r²SCAN predicts that ScAlN₂ (P4/mmm) has a computed smallest direct gap of 1.154 eV.

LDA gives Cd₂ZnSTe₂ (Cm) a computed smallest direct gap of 0.362 eV.

r2SCAN+rVV10 predicts that the (110) surface of xenotime YPO4 (I41/amd) (4.9 Å film) has a computed smallest direct gap of 5.029 eV. Measurements on bulk YPO4 (I41/amd) find an optical gap of 8.55 eV (powder, 7 K, exciton peak in VUV luminescence excitation spectrum).

LAK predicts that a sheet of tin(II) oxide (Pmn2₁) (3 layers) has a computed smallest direct gap of 2.572 eV. In experiments on bulk SnO (P4/nmm), the smallest direct gap is 2.27 eV.

HSE06@PBE predicts that beta-trigermanium tetranitride(0001) (4.7 Å film) has a computed smallest direct gap of 1.286 eV.

optB88-vdW gives In₂BrI (Amm2) a computed smallest direct gap of 1.475 eV.

HSE predicts that the (001) surface of diamond-cubic Ge (Fd-3m) (14.4 Å film, hydrogen-capped) has a computed smallest direct gap of 1.378 eV.

rSCAN gives a (100) slab of lautite (CuAsS) (11.3 Å film) a computed smallest direct gap of 0.403 eV.

HSE06@PBE gives Ga₂Al₂GeO₈(001) (C2/m) (22.9 Å film) a computed smallest direct gap of 3.377 eV.

GGA-PBEsol predicts that the (110) surface of zinc-blende AlAs (F-43m) (10.1 Å film) has a computed smallest direct gap of 1.240 eV. Experimentally, bulk AlAs (zincblende, F-43m) has a smallest direct gap of 3.02 eV (300 K).

r2SCAN+rVV10 gives InTeI (P2₁/c) a computed smallest direct gap of 1.483 eV.

GGA-PBEsol gives the (010) surface of Bi2Se3 (Pnma) (6.2 Å film) a computed smallest direct gap of 1.193 eV. When bulk Bi2Se3 (trigonal layered, R-3m) is measured, the band gap is 0.2 eV (optical measurement).